| formula | space group | system | theory | remark | result | observed |
|---|---|---|---|---|---|---|
| LiH (lithium hydride) | Fm3̄m | - | BEEF-vdW | - | modulus of elasticity in shear (isotropic) 41.6 GPa; polycrystalline Young's modulus E 90.3 GPa; orientation-averaged Poisson's ratio 0.0866; elastic stiffness constant C11 77.6 GPa; elastic stiffness constant C12 15.8 GPa; elastic stiffness constant C13 15.8 GPa | shear modulus = 35.6 GPa (powder, ultrasonic pulse-echo), Young's modulus = 76 GPa (polycrystal, 298 K, 7Li isotope, ultrasound), Poisson's ratio = 0.089 (polycrystal, 298 K, 7Li isotope, Voigt average of single-crystal constants, ultrasound), C11 = 67.2 GPa (B1, single crystal, 298 K), C12 = 15.4 GPa (single crystal, 298 K, 7Li isotope, adiabatic) |
| copper metaborate CuB₂O₄ | - | - | DFT (PBEsol) | - | static dielectric constant 7.9 | static permittivity = 5.3 (tetragonal, ceramic, 293 K, terahertz time domain spectroscopy) |
| Ce₂O₃ (cerium oxide) | P3̄m1 | - | B3LYP | - | E_f -3.74 eV per atom | formation enthalpy = -440 kcal/mol |
| skutterudite IrSb₃ | - | - | HSEsol | - | theoretical VBM–CBM gap 0.82 eV | - |
| Hg₃AsS₄Cl | P6₃mc | - | SCAN | - | theoretical VBM–CBM gap 1.74 eV | optical gap = 2.41 eV (taken as an indirect gap, at room temperature, from a Tauc plot of absorption, on a single crystal) |
| PdSe | P42/mbc | - | r2SCAN0 | - | cell parameter a 11.599 angstrom; unit cell dimension c 7.034 angstrom | a = 11.565, c = 6.998 Å |
| CaSnO3 | Pnma | - | MS2 | - | E_f -2.33 eV per atom | - |
| MgAgAs-type ErPdSb | - | - | vdW-DF-cx | - | modulus of elasticity in shear (isotropic) 49.3 GPa; polycrystalline Young's modulus E 127 GPa; orientation-averaged Poisson's ratio 0.293; elastic stiffness constant C11 162 GPa; elastic stiffness constant C12 73.1 GPa; elastic stiffness constant C13 73.1 GPa | Young's modulus = 123 GPa (half-Heusler, polycrystal, spark plasma sintered, PEM) |
| Na₂ZnGe₂Se₆ | I4/mcm | on the r2SCAN+rVV10 structure | LAK | - | theoretical minimum direct band gap 2.07 eV | - |
| PbFeO(BO₃) | Pnma | - | vdW-DF3-opt2 | - | E_f -1.79 eV per atom | - |
| double perovskite Sr₂YTaO₆ | - | - | HSEsol | - | electronic dielectric constant 3.88 | - |
| Na₃MoO₄Cl | P4/nmm | - | optB86b-vdW | - | theoretical minimum direct band gap 4.32 eV | - |
| Pb₄(BO₃)₂(SO₄) | P2₁/c | - | r2SCAN0 | - | theoretical VBM–CBM gap 5.25 eV | band gap = 4.03 eV (monoclinic) |
| KI (potassium iodide) | Fm3̄m | - | revPBE | - | E_f -1.50 eV per atom | formation enthalpy = -330 kJ/mol (298 K, thermochemical table) |
| Ba2SmInSe5 | Cmc21 | on the r2SCAN+rVV10 structure | r2SCAN0 | 4f levels left out | theoretical minimum direct band gap 2.88 eV | - |
| perovskite PrScO₃ | - | - | BLYP | - | E_f -3.58 eV per atom | - |